PBEsol predicts that perovskite gadolinium scandium oxide has a max. atomic spin moment m<sub>s</sub> of 6.782 μB.
r2SCAN+rVV10 predicts that MnCl<sub>2</sub> (manganese dichloride) (space group C2/m) (lattice parameters set to MnBr<sub>2</sub> values) has a max. atomic spin moment m<sub>s</sub> of 4.546 μB.
r2SCAN gives BaAgVF<sub>6</sub> (space group P-31c) a max. atomic spin moment m<sub>s</sub> of 1.850 μB.
PBE predicts that CrTaO<sub>4</sub> (chromium(III) tantalate) (space group Cmmm) ((001) biaxial strain, ε<sub>∥</sub> = -3%, ε<sub>⊥</sub> = 0) has a max. atomic spin moment m<sub>s</sub> of 2.750 μB, an E<sub>strain</sub> of 32.74 meV atom⁻¹ and a mean in-plane stress σ<sub>∥</sub> (positive = tensile) of -16.41 GPa.
HSEsol gives BaPbFeBiO<sub>6</sub> (space group F-43m) (FM spin arrangement) a max. atomic spin moment m<sub>s</sub> of 3.298 μB.
AM05 gives VHfZrNbO₈ (space group I4̄) (at 4.5 gigapascals) a max. atomic spin moment m<sub>s</sub> of 1.417 μB.
PBE+U predicts that ScV<sub>2</sub>SbO<sub>6</sub> (space group R3) has a max. atomic spin moment m<sub>s</sub> of 2.620 μB.
r2SCAN+rVV10 predicts that rutile cobalt difluoride ((001) biaxial strain, ε<sub>∥</sub> = -3.6%, ε<sub>⊥</sub> = 0) has a max. atomic spin moment m<sub>s</sub> of 2.726 μB. When unstrained CoF2 (rutile, P42/mnm) is measured, the ordered moment is 2.57 μB (powder, for Co, neutron diffraction).